{"formula": "TiSn2As4", "sg": "P3m1", "xc": "r2SCAN+rVV10", "ρ_calc [g/cm3]": 6.39, "energy above the convex hull of competing phases [meV per atom]": 68, "energy of cohesion [eV per atom]": 3.74, "total density of states (TDOS) at EF [per eV per atom]": 0.37}
{"formula": "Ca4O3", "sg": "Pmm2", "xc": "r²SCAN", "formation enthalpy [eV per atom]": -2.71}
{"formula": "Ni2MnTe2", "sg": "P-3m1", "case": "double counting: fixed, bands: r2scan, kelvin: 600", "xc": "r2SCAN+DMFT at 600 K with a fixed double counting, paramagnetic", "DMFT-calculated electronic gap of the paramagnet [eV]": 0.0, "largest long-lived local moment of the paramagnet along a single axis from dynamical mean-field theory [Bohr magnetons]": 4.09, "max. local √⟨m_z²⟩ (DMFT) [Bohr magnetons]": 4.17}
{"formula": "orthorhombic BaLaCu2O4", "sg": "#51", "xc": "HSE", "maximum on-site magnetic moment [Bohr magnetons]": 0.63, "magnetic polarization J [T]": 0.00}
{"formula": "monoclinic HfWO4", "sg": "#4", "xc": "r2SCAN+U", "K0 [GPa]": 238}
{"formula": "PrH3", "sg": "Fm-3m", "case": "(111) surface", "xc": "r²SCAN", "E_surf [J m⁻²]": 0.59}
{"formula": "simple cubic Bi", "xc": "r2SCAN+rVV10", "atomic volume [Å3/atom]": 33.9, "experimental value": "Bi (R-3m): volume = 35.07 Å³/atom (78 K, diffraction)"}
{"formula": "VAu5BeSb3", "sg": "Pm", "xc": "r2SCAN+rVV10", "magnetic moment [μ_B/atom]": 0.00}
{"formula": "rhombohedral Cs4MnCl6", "sg": "#167", "xc": "r2SCAN+U+rVV10", "atomic volume [Å3/atom]": 34.5}
{"formula": "tetragonal Mn2Au3Sb3", "sg": "#119", "xc": "r2SCAN+rVV10", "ρ_calc [g/cm3]": 9.45, "energy above the convex hull of competing phases [meV per atom]": 66, "energy of cohesion [eV per atom]": 3.48, "total density of states (TDOS) at EF [per eV per atom]": 0.30}
{"formula": "monoclinic Pb2MgIrO6", "sg": "#12", "xc": "r²SCAN", "shear modulus [GPa]": 56, "E-modulus [GPa]": 147}
{"formula": "cubic BeMo2O4", "sg": "#227", "xc": "r2SCAN+U", "atomic volume [Å3/atom]": 10.8}